| formula | space group | system | method | result | lab value |
|---|---|---|---|---|---|
| ThCoGe3 | #107 | - | r2SCAN | B_0 116 GPa | - |
| LiLaMg2 | #129 | (001) surface plane, a different cut | r2SCAN | surface energy σ 0.80 J/m^2 | - |
| NdBi2 | #63 | - | r²SCAN+rVV10 | formation enthalpy -0.78 eV per atom | - |
| Cs3AsTe4 | #62 | (011) surface plane | r²SCAN+rVV10 | surface energy σ 0.24 J/m^2 | - |
| YGe3 | #63 | - | LDA | magnetic moment per atom 0.00 μB per atom | - |
| AlB2-type ZrB2 | P6/mmm | - | r2SCAN | resistivity ρ at 300 K 5.2 μΩ-cm | resistivity 9.2 μΩ cm (298 K) |
| YCrTeO6 | P-31c | - | r²SCAN+U | magnetic moment per atom 0.00 μB per atom | - |
| SiTeS | #14 | - | HSE06 with spin-orbit coupling | ΔE_g (smallest vertical gap minus band gap, HSE06 with SOC) 0.09 eV; E_g(HSE06) − E_g(HSE06+SOC) 0.04 eV | - |
| Ti2B2C | P63/mmc | - | PBEsol | magnetic moment per atom 0.00 μB per atom | - |
| K3La2AsS2 | #166 | - | r2SCAN | formation enthalpy -1.55 eV per atom | - |
| CaMn4O5 | #12 | - | r²SCAN+U | calculated smallest direct band-gap energy E_g,dir 2.34 eV | - |
| CsGdO2 | #194 | temperature: 300 | Boltzmann equation in PET-OMat, on a structure that the potential relaxed and DFT didn't | wave-like tunneling fraction of κ_L at 300 K from the Boltzmann transport equation with a machine learning potential 5.00 %; 4ph share of the total scattering rate of heat-carrying phonons at 300 K (phonon BTE with an ML potential) 11.4 %; phonon mean free path at 50% cumulative lattice thermal conductivity at 300 K (BTE, machine-learning potential) 15.6 nm; BTE-calculated a-axis lattice thermal conductivity κ_L at T = 300 K using a machine learning potential (MLP) 4.59 W m-1 K-1; lattice thermal conductivity κ_b at 300 K from BTE calculations with an ML potential 4.59 W m-1 K-1; MLIP-based BTE lattice thermal conductivity along c at 300 K 2.61 W m-1 K-1 | - |
| TaNbC2 | P63/mmc | (10-12) surface | r2SCAN | E_vac − E_F 4.64 eV | - |
| Li2TiO2 | #160 | - | HSE06 | valence band complexity factor N_v*K* from HSE06 7.0; HSE06 hole effective mass along the lightest direction 0.63 m₀; assured hole Fermi surface complexity factor (HSE06) 7.0; assured hole density-of-states effective mass (HSE06) 3.41 m₀ | - |
| Te3S | #152 | temperature: 600, bands: hse06, carriers: electrons, doping: 19 | strained cells' levels (r²SCAN, without spin-orbit coupling) | deformation potential Ξ of the conduction band 2.0 eV | - |
| InI3 | Fddd | - | r2SCAN | B_0 11 GPa | - |
| ZrV2O7 | C2/c | - | r2SCAN | ω_max(Γ) without LO-TO splitting 1030 cm⁻¹; Raman efficiency of the most intense line between 700 and 1400 cm⁻¹ 274.6 10⁻⁹ per cm and steradian; area of the most intense Raman band in the 700–1400 cm⁻¹ range as a percentage of the full-spectrum area 19 %; total Raman efficiency S_tot in the 700–1400 cm⁻¹ window without LO lines 839.4 10⁻⁹ per cm and steradian | ZrV2O7 (Pa-3): highest zone-centre phonon 1023 cm⁻¹ (powder, 295 K, Raman) |
| ordered BeGe0.5Si0.5N2 | #26 | (120) surface plane | r2SCAN | surface energy σ 2.31 J/m^2 | - |
| VMoN2 | #187 | (20-21) surface plane | r2SCAN | surface energy σ 2.51 J/m^2 | - |
| Zr2Co | #140 | - | r2SCAN | shear modulus of elasticity 29 GPa; tensile modulus 81 GPa | - |
| ordered Hf0.5Zr0.5N | #123 | wavelength: 633, thickness: 10 | r²SCAN, for the best-conducting or the mean polarisation | lowest plasmon energy for the electric field along the most conductive direction or averaged over directions 3.40 eV | - |
| ordered W0.5Mo0.5I2 | #36 | - | HSE06 | calculated smallest direct band-gap energy E_g,dir 2.66 eV | - |
| NiAl2O4 | Imma | temperature: 300, mass of: Al, mass: 69.7 | Boltzmann equation in r²SCAN+U, with Al's mass set to 69.7 | average frequency-normalised phonon broadening at 300 K from Boltzmann transport in r2SCAN+U with a modified mass for one element 0.90 %; relative coherence contribution to the lattice thermal conductivity at 300 K (BTE, r2SCAN+U, mass of one element modified) 1.00 %; 4ph share of the total scattering rate of heat-carrying phonons at 300 K (r2SCAN+U phonon BTE, mass substitution on one element) 2.0 %; phonon MFP at 50% κ_L accumulation at 300 K from the r2SCAN+U BTE with the atomic mass of one element modified 174.3 nm | - |
| Zn4BiSb7 | #4 | (010) surface plane | r²SCAN+rVV10 | surface energy σ 0.39 J/m^2 | - |